Computed values

Gd3InO6 in Ia-3 by r2SCAN => total magnetic moment per atom 0.00 μB per atom
Ni(NH3)2C2O4 in C2/c by r2SCAN+rVV10 => total magnetic moment per atom 0.00 μB per atom
Na2CdSiO4 in I-42m by r2SCAN => total magnetic moment per atom 0.00 μB per atom
Zn2InPN4 in Pmn2_1 by r2SCAN+rVV10 => total magnetic moment per atom 0.00 μB per atom
TbMgCo4 in F-43m by r2SCAN (remark: 4f moments left out) => total magnetic moment per atom 0.93 μB per atom [experiment: saturation moment per atom = 0.4667 μB (powder, 10 K, saturation magnetization)]
ScCoSn in Pnma by r2SCAN => total magnetic moment per atom 0.00 μB per atom
MgZr2O5 in Cmcm by r2SCAN => total magnetic moment per atom 0.00 μB per atom
LiCaSb in Pnma by r2SCAN+rVV10 => total magnetic moment per atom 0.00 μB per atom